Simulation summary

## GaAlNP (P3m1, no. 156), -3% strain along [11-20], no Poisson relaxation
MACE-MPA-0+D3(BJ) (machine-learned potential) results
energy relative to the unstrained cell: 6.300 meV/atom
uniaxial stress, positive in tension: -4.468 GPa

## SnZnS<sub>2</sub> (Pm, no. 6), ε<sub>biax</sub> = -1.5% in the (010) plane
rev-vdW-DF2 results
longest distance from S to its first shell of neighbours: 2.298 Å
strain normal to the (010) plane: 0.712 %

## KInClBr (P4mm, no. 99), ε<sub>biax</sub> = +1% in the (100) plane
DFT-PBEsol results
volume: 28.3 Å³/atom

## Ba2ZrTiO6 (P4/mmm)
rigid-ion Morse (force field) results
bulk modulus: 171 GPa

## InTe (P-6m2, no. 187)
DFT (LDA) results
remark: doubtful: it includes the strain energy of another functional's geometry
formation energy: -0.27 eV/atom
measured: InTe (I4/mcm): formation enthalpy = -17.2 kcal/mol (298 K)

## InGa<sub>3</sub>Al<sub>2</sub>N<sub>6</sub> (Cm, no. 8), +2% strain along [100], no Poisson relaxation
DFT-PBEsol results
hole mass (harmonic mean over directions): 0.504 m_e
energy relative to the unstrained cell: 4.480 meV/atom
uniaxial stress, positive in tension: 6.255 GPa

## NiCl<sub>2</sub>, sheet
DFT-PBEsol results
ionization energy: 6.33 eV

## MgCdGe<sub>2</sub>O<sub>6</sub> (R3, no. 146)
PET-MAD-S 1.6 (machine-learned potential) results
bulk modulus: 174 GPa

## Na<sub>2</sub>Mn<sub>2</sub>PAs (P4mm, no. 99), non-spin-polarized
DFT-PBE results
density of states within about 0.4 eV of the Fermi level: 0.935 states/eV per atom

## MoP2 (C2/m), +2% uniaxial strain along [010]
DFT (LDA) results
volume: 14.4 Å³/atom

## HfZr2GeO8 (P-4m2), at 10 GPa
DFT-PBE results
volume: 10.6 Å³/atom

## Sn2GeSi (Pmm2)
DFT-PBEsol results
remark: doubtful: it includes the strain energy of another functional's geometry
formation energy: 0.12 eV/atom

## ordered Ta<sub>0.5</sub>Nb<sub>0.5</sub>Mo (P2/m, no. 10)
PET-MAD-S 1.6 (machine-learned potential) results
volume: 16.8 Å³/atom

## SnSe<sub>2</sub>, sheet, +3% equibiaxial in-plane strain
SCAN results
remark: doubtful: the differences between the cells may be largely numerical noise or rounding
lowest optical phonon at the zone centre (negative if imaginary): 116.9 cm⁻¹

## AuGaAsCl (I2<sub>1</sub>2<sub>1</sub>2<sub>1</sub>, no. 24)
DFT-PBE results
remark: without LO-TO splitting
highest zone-center phonon frequency: 280 cm-1

## ordered AlAs<sub>0.5</sub>Sb<sub>0.5</sub> (P3m1, no. 156), ε<sub>biax</sub> = -1% in the (0001) plane
mBJ results
theoretical smallest direct gap: 1.035 eV

## In<sub>2</sub>GaAs<sub>3</sub> (P3m1, no. 156)
DFT-HSE06 results
theoretical smallest direct gap: 0.425 eV

## GaSe, sheet, uniaxial strain of +1.6% parallel to the shortest primitive vector, no Poisson relaxation
HSEsol results
theoretical band gap: 2.81 eV

## HfNb<sub>3</sub>O<sub>8</sub> (Immm, no. 71)
DFT-r2SCAN results
density of states within about 0.4 eV of the Fermi level: 0.429 states/eV per atom

## ordered InP<sub>0.5</sub>Sb<sub>0.5</sub> (P3m1, no. 156)
MACE-MPA-0 (machine-learned potential) results
volume: 31.2 Å³/atom

## Mg2HfZrO6 (Fm-3m)
AM05 results
theoretical band gap: 0.81 eV

## NiZrF<sub>6</sub> (Fm-3m, no. 225)
PBE+U results
net magnetic moment: 0.25 μB/atom

## tetragonal PbTiO<sub>3</sub>
SevenNet-l3i5+D3(BJ) (machine-learned potential) results
volume: 12.9 Å³/atom
measured: volume = 12.67 Å³/atom (158 K, diffraction)

## kyawthuite (BiSbO<sub>4</sub>)
PBEsol+D3(BJ) results
volume: 12.8 Å³/atom
measured: volume = 12.86 Å³/atom (293 K, diffraction)